At the DFT-PBE level, EuTe (space group Fm-3m) shows a net moment of 3.50 μB/atom.

According to PET-OMat-S (machine-learned potential), Zr2NiPdSn2 (space group P-4m2) has a volume of 20.5 Å³/atom.

At the DFT (LDA) level, a neutral vacant S site (site 2 of 4) in ordered Sn0.25Ge0.75S (space group Pm) (32-atom supercell, elemental reference states) (remark: doubtful: it includes the strain energy of another functional's geometry) shows a defect formation energy of 2.71 eV.

At the WC level, the (11-20) surface of Sn2SiGe3 (space group P3m1) (4.2 Å film, hydrogen-capped) shows an electron affinity of 3.21 eV.

According to DFT-PBEsol, ordered Sc0.5Al0.5Hf1.5Zr0.5N (space group P3m1) has an energy of formation of -1.06 eV/atom.

According to DFT-PBE, Sc2Ta2GaAs (110) (space group F222) (9.1 Å thick film) has a work function of 3.72 eV.

At the DFT-HSE06 level, MnCrAl2O4Cl4 (space group Fmm2) shows a largest spin moment on one atom of 3.372 μB.

At the DFT-r2SCAN level, Ru4Co3 (space group R-3m) shows a density of states within about 0.2 eV of the Fermi level of 1.161 states/eV per atom, a spin polarisation near the Fermi level of -12.23 % and a largest spin moment on one atom of 1.932 μB.

Experiment gives TiO2 (P42/mnm) an ionisation energy of 8 eV ((110) face). According to DFT-HSE06, rutile TiO2 (100) (space group P42/mnm) (9.2 Å thick film) has an ionization energy of 8.69 eV.

According to DFT-PBEsol, Zn on the Ga site in ordered Ga0.5Al0.5N (space group Pmn21) (1-in-8 replacement) has a lattice constant a of 3.134 Å, a lattice constant b of 5.469 Å, a lattice constant c of 5.112 Å, a mean distance from the doped site to its 4 nearest neighbours of 2.003 Å and a change in volume per atom of 0.200 %.

According to PET-OMat-S (machine-learned potential), PtPd3Ge2Si2 (space group Pm) has a shear modulus (Hill average) of 53.21 GPa, a Young's modulus (Hill average) of 141.3 GPa and a Poisson's ratio (Hill average) of 0.328.

Experimentally, the (110) surface of GaAs (F-43m) has a surface energy of 0.87 J/m² ((110) face, fracture energy, fracture experiments). At the rSCAN level, GaAs (110) (16.3 Å thick film) (remark: doubtful: it includes the strain energy of another functional's geometry) shows a surface energy of 0.71 J/m2.

At the PET-OMat-S (machine-learned potential) level, ordered Si0.375Ge0.625 (space group P-43m) shows a volume of 22.4 Å³/atom.

According to DFT-PBEsol, a neutral vacant O site (site 1 of 4) in ordered Hf0.5Zr0.5O2 (space group Pc) (24-atom supercell, elemental reference states) (remark: doubtful: it includes the strain energy of another functional's geometry) has a defect formation energy of 6.46 eV.

According to DFT-PBE, the (100) surface of Nb2W3Mo2 (space group C2/m) (9.9 Å film) (remark: doubtful: it includes the strain energy of another functional's geometry) has a surface energy of 3.08 J/m2.

At the BLYP+D3 level, SrInAs (space group P3m1) shows a shear modulus (Hill average) of 18.84 GPa, a Young's modulus (Hill average) of 48.01 GPa, an elastic constant C11 of 60.72 GPa and an elastic constant C12 of 20.82 GPa.